DFT results

SrO2 (Immm), +2% uniaxial strain along [100] by DFT-LDA => cell volume per atom 14.5 Å^3/atom [expt.: unstrained SrO2 (I4/mmm): volume = 13.76 Å³/atom (diffraction)]
La4Se3O4 (Amm2) by AM05 => cell volume per atom 20.5 Å^3/atom [expt.: volume = 21.19 Å³/atom (diffraction)]
potassium indium bromide (K2InBr5) (No. 5) by HSE06 hybrid DFT => cell volume per atom 41.7 Å^3/atom
titanium dioxide(B) (No. 12) by TM => cell volume per atom 12.1 Å^3/atom [expt.: TiO2 (P42/mnm): volume = 10.41 Å³/atom (diffraction)]
WRh2Al (P4/mmm) by r2SCAN meta-GGA => cell volume per atom 13.9 Å^3/atom
lanthanum rhodium arsenide (LaRhAs) (No. 109) by SCAN+rVV10 => cell volume per atom 21.6 Å^3/atom [expt.: volume = 21.84 Å³/atom (diffraction)]
ordered Mg0.5Zn0.5S0.75Te0.25 (No. 160) by DFT (PBEsol) => cell volume per atom 23.0 Å^3/atom
AgAl3As2Se2 (No. 115) by DFT (PBEsol) => cell volume per atom 23.5 Å^3/atom
ordered ZnS0.25Se0.5Te0.25 (No. 160) by HSE06 hybrid DFT => cell volume per atom 23.7 Å^3/atom
ordered Mg0.5Zn0.5O (No. 186), 3 GPa by vdW-DF-C09 => cell volume per atom 11.8 Å^3/atom
sodium bifluoride (NaHF2) (No. 58) by r2SCAN meta-GGA => cell volume per atom 10.9 Å^3/atom [expt.: NaHF2 (R-3m): volume = 11.98 Å³/atom (diffraction)]
ScTaAg8 (P4/m) by r2SCAN+SOC => cell volume per atom 17.4 Å^3/atom
platinum disulfide (PtS2) (No. 186) by rev-vdW-DF2 => cell volume per atom 19.2 Å^3/atom [expt.: PtS2 (P-3m1): volume = 18.26 Å³/atom (diffraction)]
Ge5STe4 (R3m) by r2SCAN meta-GGA (remark: doubtful: two programs disagree under PBEsol) => cell volume per atom 34.9 Å^3/atom
H2AlI5 (P1) by rVV10 => cell volume per atom 33.5 Å^3/atom
PtPdPb4 (P4/mmm) by SOGGA => cell volume per atom 24.6 Å^3/atom